Calculated properties

Calculations on La2GaAl7 [No. 115] with r2SCAN meta-GGA yield a lattice constant a of 4.374 Å and a lattice constant c of 11.01 Å.
Calculations on Sb substituting for Sn in Mn3GeSn2 [P6/mmm] (1 in 12) with r2SCAN meta-GGA yield a lattice constant a of 5.203 Å, a lattice constant c of 4.614 Å, a mean distance from the doped site to its 9 nearest neighbours of 2.842 Å and a change in volume per atom of -0.042 %.
With HSE06 hybrid DFT, we obtain for bismuth at the phosphorus position in chalcopyrite MgGeP2 (12.5% Bi-doped) a lattice constant a of 5.864 Å, a lattice constant c of 10.80 Å, a mean distance from the doped site to its 4 nearest neighbours of 2.725 Å and a change in volume per atom of 5.307 %.
Calculations on La3Co3Sb [No. 176] with DFT (PBEsol) yield a lattice constant a of 9.360 Å, a lattice constant c of 4.241 Å, a density of 7.382 g/cm³, a mean distance to the nearest neighbour of 2.633 Å and a shortest distance between two atoms of 2.309 Å.
Calculations on chlorine at the tellurium position (site 2 of 2) in Cd5SeTe4 [No. 8] (1 out of 12) with r2SCAN meta-GGA yield a lattice constant a of 7.925 Å, a lattice constant b of 22.96 Å, a lattice constant c of 4.577 Å, a mean distance from the doped site to its 4 nearest neighbours of 2.849 Å and a change in volume per atom of 0.349 %.
Calculations on V3CrSe8 [R-3m] with r2SCAN+rVV10 yield a lattice constant a of 6.849 Å, a lattice constant c of 18.74 Å, a density of 5.474 g/cm³, a mean distance to the nearest neighbour of 2.490 Å and a mean spacing of the layers of 6.247 Å.
Calculations on antimony at the sulfur position (site 2 of 2) in SeS [No. 19] (1 out of 16) with rVV10 yield a lattice constant a of 6.727 Å, a lattice constant b of 7.500 Å, a lattice constant c of 8.475 Å, a mean distance from the doped site to its 2 nearest neighbours of 2.667 Å and a change in volume per atom of 1.653 %.
With r2SCAN meta-GGA, we obtain for K2SrCr2O8 [No. 166] a lattice constant a of 5.641 Å and a lattice constant c of 21.05 Å. Measurements on K2SrCr2O8 (R-3m) find a = 5.678, c = 21.027 Å (298 K, powder X-ray diffraction).
Calculations on La2CoAg [No. 11] with r2SCAN meta-GGA yield a lattice constant a of 5.844 Å, a lattice constant b of 4.582 Å, a lattice constant c of 8.083 Å, a density of 7.259 g/cm³, a mean distance to the nearest neighbour of 2.705 Å and a β of the conventional cell of 110.0 °.
Calculations on antimony at the bismuth position (3-fold site) in Bi2AsS2 [No. 12] (5% Sb-doped) with HSE06 hybrid DFT yield a lattice constant a of 10.95 Å, a lattice constant b of 4.053 Å, a lattice constant c of 12.85 Å, a mean distance from the doped site to its 3 nearest neighbours of 2.615 Å and a change in volume per atom of -0.242 %.
With DFT (PBEsol), we obtain for AgBSe2 [P1] a lattice constant a of 4.446 Å, a lattice constant b of 7.270 Å and a lattice constant c of 7.273 Å.
Calculations on germanium at the bismuth position in CuAu-type LiBi (1 out of 16) with r2SCAN meta-GGA (remark: doubtful: the k-mesh, or the interpolation on it, may be too coarse) yield a lattice constant a of 3.320 Å and a lattice constant c of 4.211 Å.
With r2SCAN meta-GGA, we obtain for Mg3HfPd4 [P4/mmm] a lattice constant a of 3.263 Å and a lattice constant c of 12.40 Å.
With DFT (PBEsol), we obtain for a (100) film of SrAl2Te4 (~12 Å thick, indexed on the ordered crystal's axes) a lattice constant a of 6.637 Å, a lattice constant b of 8.200 Å, a mean distance to the nearest neighbour of 2.740 Å and a height between the outermost atoms of 11.24 Å.
Calculations on gallium at the zinc position (site 1 of 2) in HfAu5Zn4 [No. 123] (1 out of 16) with r2SCAN meta-GGA yield a lattice constant a of 3.143 Å, a lattice constant c of 16.57 Å, a mean distance from the doped site to its 8 nearest neighbours of 2.753 Å and a change in volume per atom of 0.340 %.
With r2SCAN meta-GGA, we obtain for selenium at the copper position in chalcopyrite CuGaTe2 (1 out of 16) a lattice constant a of 6.061 Å, a lattice constant c of 12.04 Å, a mean distance from the doped site to its 4 nearest neighbours of 3.021 Å and a change in volume per atom of 1.163 %.
With HSE06 hybrid DFT, we obtain for bromine at the selenium position (3-fold site) in AgSe3I [No. 53] (1 out of 24) a lattice constant a of 14.97 Å, a lattice constant b of 5.193 Å, a lattice constant c of 8.312 Å, a mean distance from the doped site to its 3 nearest neighbours of 2.892 Å and a change in volume per atom of 2.622 %.
With r2SCAN meta-GGA, we obtain for HfTiNi2Si2 [No. 160] a lattice constant a of 3.991 Å, a lattice constant c of 19.63 Å, a density of 7.357 g/cm³, a mean distance to the nearest neighbour of 2.396 Å and a shortest distance between two atoms of 2.358 Å.
With r2SCAN meta-GGA, we obtain for Sr2CrNbO6 [No. 12] (remark: not the ground state) a lattice constant a of 9.647 Å, a lattice constant b of 5.568 Å and a lattice constant c of 5.589 Å.
With r2SCAN meta-GGA, we obtain for bromine at the tellurium position (site 7 of 8) in MgCd6HgTe8 [No. 6] (1 out of 16) a lattice constant a of 8.037 Å, a lattice constant b of 4.660 Å, a lattice constant c of 15.37 Å, a mean distance from the doped site to its 4 nearest neighbours of 2.957 Å and a change in volume per atom of 0.945 %.
With r2SCAN meta-GGA, we obtain for Ti2Nb2C3N [No. 166] a lattice constant a of 3.100 Å and a lattice constant c of 30.45 Å.
Calculations on V5Au [No. 65] with r2SCAN meta-GGA yield a lattice constant a of 4.413 Å, a lattice constant b of 12.26 Å and a lattice constant c of 3.067 Å.
Calculations on nickel at the palladium position in LaPd2Al3 [No. 191] (1 out of 12) with r2SCAN meta-GGA yield a lattice constant a of 5.487 Å, a lattice constant c of 4.238 Å, a mean distance from the doped site to its 6 nearest neighbours of 2.595 Å and a change in volume per atom of -0.727 %.
Calculations on Ir substituting for Nb (6-fold site) in Nb3Si2 [P4/mbm] (8.33% Ir) with r2SCAN meta-GGA yield a lattice constant a of 6.771 Å, a lattice constant c of 3.439 Å, a mean distance from the doped site to its 6 nearest neighbours of 2.529 Å and a change in volume per atom of -0.743 %.